[HSE06] GaCo4Y [#216], uniaxial strain ε = -3% along [001]: mean density of states in a window of roughly ±0.2 eV centred on EF = 0.343 states/eV per atom, spin polarization near EF = 16.79 %, maximum local spin moment = 2.044 μ_B, energy relative to the unstrained structure = 1.786 meV/atom, uniaxial stress σ (positive in tension) = -0.965 GPa; vs experiment: unstrained GaCo4Y (alloy, P6/mmm): ordered moment = 0.9 μB (for Co, 293 K, neutron powder diffraction)
[r2SCAN] Au2Cu [Immm], on the lattice of Au2Ag: mean density of states in a window of roughly ±0.2 eV centred on EF = 0.289 states/eV per atom, average band velocity magnitude at EF = 11.03 10⁵ m/s
[rMS-RPBEl] BiScS2 [#15], uniaxial strain ε = -2.4% along [010]: mean density of states in a window of roughly ±0.2 eV centred on EF = 0.119 states/eV per atom
[WC] Ag3Sn [Pmm2] (remark: doubtful: the k-mesh, or the interpolation on it, may be too coarse): mean density of states in a window of roughly ±0.2 eV centred on EF = 0.292 states/eV per atom
[r2SCAN] TaV2ZrN4 [#10]: mean density of states in a window of roughly ±0.2 eV centred on EF = 0.627 states/eV per atom, spin polarization near EF = 52.61 %, maximum local spin moment = 1.850 μ_B
[r2SCAN] Ca2N2F [#15], +1% isotropic strain within the (001) plane: mean density of states in a window of roughly ±0.2 eV centred on EF = 0.262 states/eV per atom, energy relative to the unstrained structure = 1.154 meV/atom, average in-plane stress (tensile positive) = 1.217 GPa
[PBEsol] Zn4Cu2Ga [I4/mmm]: mean density of states in a window of roughly ±0.2 eV centred on EF = 0.267 states/eV per atom
[HSE06] AlGaNAs [#115], fixed GaAlNP cell: mean density of states in a window of roughly ±0.2 eV centred on EF = 0.068 states/eV per atom